formula & symmetry & case & method & result & experiment \\
\hline
TiRu2IrO8 & P2/m & -0.8% uniaxial strain along [100] & PBE & lattice parameter a 4.521 Å; lattice constant b 3.115 Å; cell parameter along the c axis 9.174 Å; mass density 7.328 g/cm3; mean nearest-neighbor separation 1.974 Å; shortest center-to-vertex distance in the Ru coordination polyhedron 1.961 Å & - \\
NbFe6Ge6 & P6/mmm & spins ferromagnetic & PBE & lattice parameter a 5.025 Å; cell parameter along the c axis 8.090 Å; mass density 8.108 g/cm3; mean nearest-neighbor separation 2.523 Å & NbFe6Ge6 (P6/mmm): a = 5.013, c = 8.019 Å (300 K, powder neutron diffraction) \\
cobalt aluminide (CoAl) & R-3m & no spin & PBE & lattice parameter a 2.698 Å; cell parameter along the c axis 11.64 Å; mass density 5.833 g/cm3; mean nearest-neighbor separation 2.488 Å & CoAl (B2, Pm-3m): density = 6.14 g/cm³ (from lattice parameters) \\
Na2V2O3F2 & C2/m & - & PBE+U & lattice parameter a 12.09 Å; lattice constant b 8.377 Å; cell parameter along the c axis 5.766 Å; β (conventional cell) 92.10 ° & - \\
CuIn4 & I4/mmm & - & PBE & lattice parameter a 3.302 Å; cell parameter along the c axis 21.65 Å; mass density 7.356 g/cm3; mean nearest-neighbor separation 3.045 Å; shortest center-to-vertex distance in the Cu coordination polyhedron 2.874 Å; first-shell Cu bond distance (max.) 2.874 Å & - \\
NaLiIr2O4 & P2/m & +2.4% biaxial strain in the (010) plane & PBE & lattice parameter a 5.316 Å; lattice constant b 3.177 Å; cell parameter along the c axis 5.721 Å; mass density 8.811 g/cm3; mean nearest-neighbor separation 2.169 Å; shortest center-to-vertex distance in the Ir coordination polyhedron 2.086 Å & - \\
SnGeSTe & R3m & -1.2% biaxial strain in the (0001) plane & PBEsol & lattice parameter a 4.063 Å; cell parameter along the c axis 20.81 Å; mass density 5.878 g/cm3; mean nearest-neighbor separation 2.772 Å; shortest center-to-vertex distance in the Sn coordination polyhedron 2.729 Å; first-shell Sn bond distance (max.) 2.729 Å & - \\
PbSiO3 & Pm-3m & - & PBE & lattice parameter a 3.747 Å; mass density 8.941 g/cm3; mean nearest-neighbor separation 2.029 Å & PbSiO3 (P2/c): density = 6.49 g/cm³ (crystalline) \\